{"formula": "GdNpO5", "sg": "C2/c", "xc": "r2SCAN meta-GGA", "maximum spin moment within an atomic sphere [μB]": 6.86}
{"formula": "TlUCl6", "sg": "#12", "xc": "r²SCAN+rVV10", "theoretical minimum direct energy gap [eV]": 1.69, "theoretical E_g^SOC [eV]": 1.41}
{"formula": "MnRhGe", "sg": "P63/mmc", "xc": "r2SCAN meta-GGA", "plasma frequency [eV]": 5.98, "√⟨v_F²⟩ [×10⁵ m/s]": 6.92, "resistivity–mean free path product (ρλ) [×10⁻¹⁶ Ω m²]": 9.84, "minimum plasma energy ħω_p [eV]": 5.79, "maximum plasma frequency [eV]": 6.34, "product of bulk resistivity and mean free path (ρ_0λ) along the optimal axis [×10⁻¹⁶ Ω m²]": 8.22}
{"formula": "Al2SiO5", "sg": "Pnnm", "xc": "r2SCAN meta-GGA", "average QTAIM atomic volume of Al [Å^3]": 3.3, "average QTAIM atomic volume of Si [Å^3]": 2.7, "average QTAIM atomic volume of O [Å^3]": 14.7}
{"formula": "La2ZnRuO6", "sg": "P21/m", "case": "99Ru Mössbauer spectrum", "xc": "r2SCAN meta-GGA", "site-averaged isomer shift δ_IS (rel. to Ru metal) [mm/s]": -0.33}
{"formula": "Li6MnS4", "sg": "#137", "xc": "r2SCAN meta-GGA", "mean atomic volume [Å^3/atom]": 16.9}
{"formula": "InPS4", "sg": "P21/c", "xc": "HSE06 hybrid DFT", "theoretical VBM–CBM gap [eV]": 2.89, "expt.": "InPS4 (I-4): band gap 3.44 eV"}
{"formula": "Ag4SF2", "sg": "#10", "xc": "r2SCAN meta-GGA", "principal component of the electric field gradient at the sulfur site [×10²¹ V/m²]": -12.4, "η_Q(S)": 0.59, "magnitude of e²qQ/h at the S site [MHz]": 20.8, "highest ν_NQR(S) [MHz]": 11.0, "principal component of the electric field gradient at the fluorine site [×10²¹ V/m²]": 3.29, "η_Q(F)": 0.38}